Formula; Space group; Case; Functional; Remark; Volume [Å³/atom]; expt.
AlSc₃Te₆; R-3; -; r²SCAN; -; 29; -
Sr4AgCu3; Pmm2; +0.5% uniaxial strain along [100]; GGA-PBEsol; -; 28; -
ordered Ba₀.₅Ca₀.₅Al₂Se₂Te₂; C222; uniaxial [010] strain of +1.5%; GGA-PBEsol; -; 30; -
CuIn₃Lu₄; P4/mmm; biaxially strained by +2.4% in the (001) plane; GGA-PBEsol; -; 23; -
Pb; Im-3m; +0.5% uniaxial strain along [001]; PET-MAD-S 1.6 (machine-learned potential); -; 31; unstrained Pb (Fm-3m): volume = 30.33 Å³/atom (diffraction)
ZnSiSbAs; I212121; -; MACE-MPA-0 (machine-learned potential); -; 25; -
BaCoGe₂Pb; I4mm; -; optB88-vdW; -; 23; -
tetragonal scheelite BiO₄V; I4₁/a; biaxially strained by +0.8% in the (001) plane; SevenNet-l3i5 (machine-learned potential); -; 13; unstrained BiO4V (Pbcn): volume = 13.51 Å³/atom (diffraction)
Cl₆K₂Ta; Fm-3m; biaxially strained by +1% in the (110) plane; SevenNet-l3i5 (machine-learned potential); -; 30; unstrained Cl6K2Ta (Fm-3m): volume = 27.72 Å³/atom (293 K, diffraction)
Cs2NaLi2Br5; C2/m; -; GGA-PBEsol; -; 32; -
marcasite FeS2; Pnnm; -1.2% uniaxial strain along [010]; GGA-PBEsol; -; 13; unstrained FeS2 (Pnnm): volume = 13.61 Å³/atom (diffraction)
CuTaW₂; Fm-3m; -; BEEF-vdW; -; 16; -
LaAlTiO5; C2/c; -; HSE; -; 12; -
K3CrO8; I-42m; -; LDA+U; -; 13; volume = 14.14 Å³/atom (173 K, diffraction)
B2 MnNi; -; -; PET-OMat-S (machine-learned potential); -; 12; volume = 13.23 Å³/atom (diffraction)
ordered Nb₀.₇₅Ta₀.₂₅Ti; P4/mmm; -; MACE-MPA-0 (machine-learned potential); doubtful: it relaxed to a cell whose proportions differ from the given one's by over 8%; 18; -
Mg₃S₅SeZn₃; P1; -; r²SCAN; -; 22; -
NbSe₂; P6₃/mmc; biaxially strained by -1% in the (0001) plane; GFN1-xTB (tight binding); -; 17; unstrained NbSe2 (P-6m2): volume = 21.56 Å³/atom (diffraction)
As₂Mg₆Mn; P-62m; -; TPSS; -; 20; -
Cu₂Lu₂PbS₆Sr; Amm2; -; r²SCAN; -; 21; -
BeSn₂Te₄Zn; C2/m; -; MACE-MPA-0 (machine-learned potential); -; 27; -
stannite-type CdCu₂SiTe₄; -; biaxially strained by -3% in the (100) plane; MACE-MPA-0 (machine-learned potential); -; 28; -
AuCl₆CuK₂; I4/mmm; biaxially strained by +0.5% in the (001) plane; GGA-PBEsol; -; 25; -
Cd₃GaZr₂; Fmmm; -; MACE-MPA-0 (machine-learned potential); -; 20; -
Bi₂La₂Pt; P6₃/mmc; -; SevenNet-l3i5 (machine-learned potential); -; 31; -
CoIr₂Pd₃; R32; -; GGA-PBEsol; -; 14; -
Ag8Tl; I4/mmm; -; HSE; -; 18; -
O₃SrZr; R-3; -; rigid-ion Morse (force field); -; 15; O3SrZr (Pnma): volume = 13.79 Å³/atom (diffraction)
Ag₂PRbS₄; I-42m; -; GGA-PBEsol; -; 22; -
Ruddlesden–Popper Cr₃O₁₀Sr₄; -; biaxially strained by -1.6% in the (001) plane; GGA-PBEsol; not the ground state; 11; -
ordered Pt₂Ge₀.₅Si₀.₅; P4/mmm; -; SCAN; -; 16; -
Gd4SnPTe2; Imma; C2/m order with 46% unlike pairs; r²SCAN; -; 29; -